DFT results

GGA-PBE predicts that thortveitite-type Mg2As2O7 (C2/m) (-3% biaxial strain in the (010) plane) (remark: without LO-TO splitting) has a highest optical phonon frequency at Γ of 966 cm-1. In the lab, unstrained Mg2As2O7 (C2/m) shows a highest zone-centre phonon of 1006 cm⁻¹ (powder, highest infrared absorption maximum). SevenNet-0 (machine-learned potential) gives MnHgSeTe (P3m1) (remark: not the ground state; without LO-TO splitting) a highest optical phonon frequency at Γ of 208 cm-1. GGA-PBE predicts that Al3Ti2 (R-3m) (remark: without LO-TO splitting) has a highest optical phonon frequency at Γ of 341 cm-1. SevenNet-l3i5 (machine-learned potential) predicts that ScPb2TaO6 (Pmm2) (remark: without LO-TO splitting) has a highest optical phonon frequency at Γ of 709 cm-1. In experiments on ScPb2TaO6 (Fm-3m), the highest zone-centre phonon is 830 cm⁻¹ (Raman scattering). GFN1-xTB (tight binding) gives Si3Ge5 (Pmm2) (-1.5% equibiaxial strain in (100)) (remark: without LO-TO splitting) a highest optical phonon frequency at Γ of 425 cm-1. GGA-PBE gives chalcopyrite LiInTe2 (I-42d) (remark: without LO-TO splitting) a highest optical phonon frequency at Γ of 310 cm-1. PET-MAD-S 1.6 (machine-learned potential) gives AuGaS3 (Cc) (remark: without LO-TO splitting) a highest optical phonon frequency at Γ of 366 cm-1. SevenNet-l3i5 (machine-learned potential) gives PbCaSn2O6 (P4/mmm) (remark: without LO-TO splitting) a highest optical phonon frequency at Γ of 746 cm-1. GGA-PBE gives AlGaN2 (P3m1) (-0.5% uniaxial strain along [1-100]) (remark: without LO-TO splitting) a highest optical phonon frequency at Γ of 685 cm-1. GGA-PBEsol gives rutile MgF2 (remark: without LO-TO splitting) a highest optical phonon frequency at Γ of 507 cm-1. Experimentally, it has a highest zone-centre phonon of 511.2 cm⁻¹ (rutile, single crystal, 300 K, Raman spectroscopy). SevenNet-l3i5 (machine-learned potential) predicts that CuScO2 (R3m) (lattice fixed to that of CuGaO2) (remark: without LO-TO splitting) has a highest optical phonon frequency at Γ of 568 cm-1. SevenNet-l3i5 (machine-learned potential) gives L10 AuAg (P4/mmm) (+1% biaxial strain in the (100) plane, other dimensions held) (remark: without LO-TO splitting) a highest optical phonon frequency at Γ of 141 cm-1.